[PBE] AgIr3 [P4/mmm, tetragonal]: electronic DOS in a window of about ±0.2 eV centered on the Fermi energy = 0.749 states/eV per atom, average band velocity magnitude at EF = 5.159 10⁵ m/s
[PBE] LiAg [P-6m2], on the lattice of LiPt: electronic DOS in a window of about ±0.2 eV centered on the Fermi energy = 0.308 states/eV per atom, average band velocity magnitude at EF = 10.01 10⁵ m/s, unscreened plasma energy averaged over polarisation directions = 7.938 eV, basal-plane Drude plasma energy ħω_p = 8.271 eV, Drude plasma energy ħω_p along the c axis = 7.226 eV, bulk resistivity × MFP, directional mean = 8.492 10⁻¹⁶ Ω m²
[LDA] fluorite-type H2Nb: electronic DOS in a window of about ±0.2 eV centered on the Fermi energy = 0.321 states/eV per atom, average band velocity magnitude at EF = 5.465 10⁵ m/s, G_Hill = 82.81 GPa, Young's modulus E in the Hill approximation = 218.3 GPa, single-crystal elastic constant C11 = 297.8 GPa, single-crystal elastic constant C12 = 151.4 GPa
[LDA] B2 AlRu [Pm-3m, cubic]: electronic DOS in a window of about ±0.2 eV centered on the Fermi energy = 0.753 states/eV per atom, average band velocity magnitude at EF = 5.826 10⁵ m/s, G_Hill = 119.8 GPa, Young's modulus E in the Hill approximation = 307.1 GPa, single-crystal elastic constant C11 = 360.0 GPa, single-crystal elastic constant C12 = 171.1 GPa; vs experiment: shear modulus 106 GPa (polycrystal, experimental column of Table 8), Young's modulus 267 GPa (B2)
[PBE] γ-ZrH [P42/mmc], +1.5% shear strain between [001] and [100]: electronic DOS in a window of about ±0.2 eV centered on the Fermi energy = 0.543 states/eV per atom, average band velocity magnitude at EF = 3.109 10⁵ m/s, unscreened plasma energy averaged over polarisation directions = 3.969 eV, bulk resistivity × MFP, directional mean = 12.97 10⁻¹⁶ Ω m², strain energy per atom = 0.431 meV/atom, shear stress τ = 0.717 GPa
[PBEsol] rocksalt AsY [Fm-3m, cubic], biaxially strained by -4.5% in the (001) plane, cell otherwise fixed: electronic DOS in a window of about ±0.2 eV centered on the Fermi energy = 0.123 states/eV per atom, unscreened plasma energy averaged over polarisation directions = 2.969 eV, Drude plasma energy ħω_p along the c axis = 2.870 eV, bulk resistivity × MFP, directional mean = 43.76 10⁻¹⁶ Ω m², ρ0λ within the basal plane = 42.19 10⁻¹⁶ Ω m², ρλ figure of merit for c-axis transport = 47.26 10⁻¹⁶ Ω m²
[PBEsol] CaNi2P2 [I4/mmm, tetragonal]: electronic DOS in a window of about ±0.2 eV centered on the Fermi energy = 0.425 states/eV per atom, unscreened plasma energy averaged over polarisation directions = 4.716 eV, basal-plane Drude plasma energy ħω_p = 4.339 eV, Drude plasma energy ħω_p along the c axis = 5.393 eV, bulk resistivity × MFP, directional mean = 11.94 10⁻¹⁶ Ω m², ρ0λ within the basal plane = 13.51 10⁻¹⁶ Ω m²
[PBEsol] C3Ti2V [I4/mmm, tetragonal]: electronic DOS in a window of about ±0.2 eV centered on the Fermi energy = 0.354 states/eV per atom, G_Hill = 203.1 GPa, Young's modulus E in the Hill approximation = 492.3 GPa, single-crystal elastic constant C11 = 537.9 GPa, single-crystal elastic constant C12 = 186.2 GPa, single-crystal elastic constant C13 = 126.5 GPa
[AM05] hexagonal B2Hf, external pressure of 5 GPa: electronic DOS in a window of about ±0.2 eV centered on the Fermi energy = 0.099 states/eV per atom
[LDA] AsFeNa [P4/nmm, tetragonal]: electronic DOS in a window of about ±0.2 eV centered on the Fermi energy = 0.523 states/eV per atom
[r²SCAN] TiVC2 [P4/mmm]: electronic DOS in a window of about ±0.2 eV centered on the Fermi energy = 0.408 states/eV per atom, average band velocity magnitude at EF = 4.595 10⁵ m/s
[PBEsol] AgCoO2 [P63/mmc, hexagonal], lattice parameters set to AgInO2 values (remark: doubtful): electronic DOS in a window of about ±0.2 eV centered on the Fermi energy = 0.359 states/eV per atom
[revPBE] Ba2N [R-3m, rhombohedral], shear strain of +6.75% between the [11-20] and [0001] directions: electronic DOS in a window of about ±0.2 eV centered on the Fermi energy = 0.510 states/eV per atom, average band velocity magnitude at EF = 3.241 10⁵ m/s, strain energy per atom = 1.816 meV/atom, shear stress τ = 0.263 GPa
[PBE] CMo2Si [P-6m2, hexagonal]: electronic DOS in a window of about ±0.2 eV centered on the Fermi energy = 0.399 states/eV per atom, average band velocity magnitude at EF = 4.193 10⁵ m/s
[PBE] fluorite-type AuIn2, ε_[001] = -1%, uniaxial: electronic DOS in a window of about ±0.2 eV centered on the Fermi energy = 0.352 states/eV per atom, average band velocity magnitude at EF = 11.59 10⁵ m/s, strain energy per atom = 0.293 meV/atom, longitudinal stress in uniaxial tension (+) or compression (−) = -0.387 GPa
[rSCAN] hcp Tc: electronic DOS in a window of about ±0.2 eV centered on the Fermi energy = 0.915 states/eV per atom, average band velocity magnitude at EF = 5.365 10⁵ m/s
[TPSS] TiSe2 [I41/amd] (remark: doubtful): electronic DOS in a window of about ±0.2 eV centered on the Fermi energy = 0.313 states/eV per atom
[PBEsol] Cu2MgS2 [I4/mmm, tetragonal]: electronic DOS in a window of about ±0.2 eV centered on the Fermi energy = 0.030 states/eV per atom
[PBEsol] purple plague (Al2Au), biaxial ε∥ = +0.8%, (110) plane: electronic DOS in a window of about ±0.2 eV centered on the Fermi energy = 0.306 states/eV per atom, average band velocity magnitude at EF = 10.77 10⁵ m/s, unscreened plasma energy averaged over polarisation directions = 7.647 eV, bulk resistivity × MFP, directional mean = 9.991 10⁻¹⁶ Ω m², strain energy per atom = 1.016 meV/atom, mean biaxial stress (tension positive) = 1.187 GPa
[PBEsol] Ti [P6/mmm, hexagonal], external pressure of 12 GPa: electronic DOS in a window of about ±0.2 eV centered on the Fermi energy = 0.916 states/eV per atom, average band velocity magnitude at EF = 2.568 10⁵ m/s, unscreened plasma energy averaged over polarisation directions = 3.845 eV, basal-plane Drude plasma energy ħω_p = 3.820 eV, Drude plasma energy ħω_p along the c axis = 3.896 eV, bulk resistivity × MFP, directional mean = 11.25 10⁻¹⁶ Ω m²; vs experiment: Ti (P63/mmc) at ambient pressure: plasma energy 2.52 eV (Drude fit by eye to infrared optical constants)
[LDA] nickeline (AsNi), biaxial ε∥ = +1%, (0001) plane: electronic DOS in a window of about ±0.2 eV centered on the Fermi energy = 0.578 states/eV per atom, strain energy per atom = 2.091 meV/atom, mean biaxial stress (tension positive) = 2.473 GPa
[PBEsol] Ga2NP [P3m1, trigonal]: electronic DOS in a window of about ±0.2 eV centered on the Fermi energy = 0.086 states/eV per atom, G_Hill = 56.83 GPa, Young's modulus E in the Hill approximation = 145.7 GPa, single-crystal elastic constant C11 = 179.6 GPa, single-crystal elastic constant C12 = 79.80 GPa, single-crystal elastic constant C13 = 58.81 GPa
[optB86b-vdW] C3Hf2Ta [P-3m1, trigonal]: electronic DOS in a window of about ±0.2 eV centered on the Fermi energy = 0.232 states/eV per atom
[r²SCAN] AgNSc3 [Pm-3m, cubic], lattice parameters set to Sc3InN values: electronic DOS in a window of about ±0.2 eV centered on the Fermi energy = 1.353 states/eV per atom, unscreened plasma energy averaged over polarisation directions = 2.149 eV, bulk resistivity × MFP, directional mean = 10.75 10⁻¹⁶ Ω m²